Compound & Space group & System & Theory & Remark & Result & expt. \\
\hline
MgCdSSe & P3m1 & at 4 GPa & DFT (LDA) & - & atomic volume 23.0 Å3/atom & - \\
I₈Br₃Cl & P1 & - & optB86b-vdW & doubtful & hole effective mass (harmonic mean over directions) 0.767 mₑ & - \\
LaYC₄ & Cmmm & - & DFT-r2SCAN & - & atomic volume 15.6 Å3/atom & - \\
Mg₂SiO₄ & Fd-3m & - & SevenNet-l3i5 (machine-learned potential) & - & atomic volume 9.7 Å3/atom & volume = 9.36 Å³/atom (diffraction) \\
CuPt₄ & I4/m & -1.6% (001) biaxial strain & MEAM (force field) & - & strain energy 4.898 meV atom⁻¹; average in-plane stress (σxx + σyy)/2 (tensile > 0) -3.463 GPa & - \\
VCr₃Ru₄ & Im-3m & - & WC & - & density of states within about 0.4 eV of the Fermi energy 1.331 states/eV per atom; spin polarization around the Fermi energy 53.25 %; maximum site-projected spin moment 1.802 Bohr magnetons & - \\
HfTiSe4 & Pmn21 & - & DFT-r2SCAN & - & atomic volume 25.4 Å3/atom & - \\
Ga2AlIn2As5 & R3m & - & PET-OMat-S (machine-learned potential) & - & atomic volume 26.0 Å3/atom & - \\
RbGaGeBrCl₅ & P1 & - & DFT-PBEsol & - & polycrystalline shear modulus in the Voigt-Reuss-Hill approximation 5.40 GPa; aggregate Young's modulus Y (VRH) 14.42 GPa; maximum zone-centre vibrational frequency of the computational cell 284.2 1/cm; Voigt-Reuss-Hill Poisson ratio ν_VRH 0.335; polycrystalline P-wave velocity 2.717 km/s; aggregate shear-wave velocity VS 1.353 km/s & - \\
Mg2Cd2SeS3 & P1 & - & DFT-r2SCAN & - & enthalpy of formation -1.15 eV atom⁻¹ & - \\
La₂NiGa & P4/mmm & - & DFT (LDA) & - & density of states within about 0.2 eV of the Fermi energy 0.781 states/eV per atom; average electron speed at the Fermi level 3.647 10⁵ m/s & - \\
WMoRu₃Ag₃ & Amm2 & same cell size and shape as WMoRu₃Ir₃ & DFT-PBEsol & - & calculated E_gap 0.00 eV & - \\
ScMo₅ & Cmmm & - & rSCAN & - & density of states within about 0.2 eV of the Fermi energy 0.558 states/eV per atom & - \\
ZrTi₂CuN & P4/mmm & - & PET-OMAD-S (machine-learned potential) & - & elastic modulus C44 57.64 GPa; Voigt-Reuss-Hill Poisson ratio ν_VRH 0.293; polycrystalline P-wave velocity 6.500 km/s; aggregate shear-wave velocity VS 3.519 km/s; Debye temperature derived from elastic moduli 481.9 K & - \\
InSc₃N₂As₂ & P3m1 & - & DFT-HSE06 & - & lowest Γ-point phonon frequency excluding acoustic modes (imaginary reported as negative) 20.03 1/cm & - \\
BaAl2Se2Te2 & Cccm & +2% uniaxial strain along [100], other dimensions held & r2SCAN+D4+SOC & - & strain energy 2.954 meV atom⁻¹; applied uniaxial stress (σ > 0 for tension) 1.445 GPa & - \\
CsLiCdTeSe & C222₁ & - & DFT-PBEsol & - & atomic volume 30.2 Å3/atom & - \\
MoSTe & P-6m2 & - & rVV10 & - & lowest Γ-point phonon frequency excluding acoustic modes (imaginary reported as negative) 27.22 1/cm & - \\
WNbMoAl & P4mm & - & DFT-r2SCAN & - & basal-plane resistivity due to electron-phonon scattering at 300 K 40.27 μΩ cm; e-ph resistivity at 300 K (I ∥ c) 40.78 μΩ cm; e-ph coupling constant 0.625; mean free path of electrons at 300 K 3.347 nm & - \\
ZnBe₄Se₂Te₃ & I-4m2 & - & DFT-r2SCAN & - & hole effective mass (harmonic mean over directions) 0.337 mₑ & - \\
zinc-blende BeSe & F-43m & at 10 GPa & r2SCAN+D4 & - & atomic volume 15.4 Å3/atom & - \\
YCuIn & P63/mmc & on the lattice of ScCuIn & DFT-r2SCAN & - & calculated E_gap 0.00 eV & - \\
Ti₄RhAg & P4/mmm & - & mBEEF & - & atomic volume 16.1 Å3/atom & - \\
Pt₆CdAg₃ & Pm & - & PET-MAD-S 1.6 (machine-learned potential) & - & B0 167 GPa & - \\
HfTiMoPt & P4mm & - & DFT-r2SCAN & - & atomic volume 16.8 Å3/atom & - \\
ordered Mg₀.₅Zn₀.₅Zr₂ & P4/mmm & - & DFT-HSE06 & without LO-TO splitting & highest Γ-point phonon frequency 226 1/cm & - \\
SrIn₂O₄ & Pnma & +2.4% [001] uniaxial strain & DFT-PBEsol & - & strain energy 4.121 meV atom⁻¹; applied uniaxial stress (σ > 0 for tension) 4.182 GPa & - \\
As₂OSeS & P1 & - & HSE06+D3(BJ) & - & hole effective mass (harmonic mean over directions) 0.337 mₑ; polycrystalline shear modulus in the Voigt-Reuss-Hill approximation 14.30 GPa; aggregate Young's modulus Y (VRH) 34.98 GPa; maximum zone-centre vibrational frequency of the computational cell 758.0 1/cm; Voigt-Reuss-Hill Poisson ratio ν_VRH 0.223 & - \\
Ba₂Se₃ & I4₁md & - & DFT-r2SCAN & - & unit-cell edge length a 6.207 Å; unit-cell parameter c 16.89 Å; ρ 5.221 g/cm3; average nearest-neighbor distance ⟨dNN⟩ 2.887 Å & - \\
LaNiSb2 & P4/nmm & - & DFT-HSE06 & - & atomic volume 24.3 Å3/atom & - \\
YPbO₂Cl & I4mm & - & SevenNet-l3i5 (machine-learned potential) & - & atomic volume 20.8 Å3/atom & - \\
CdZnHg₂STe₃ & Amm2 & -0.8% (001) biaxial strain & Stillinger-Weber (force field) & without LO-TO splitting & highest Γ-point phonon frequency 344 1/cm & - \\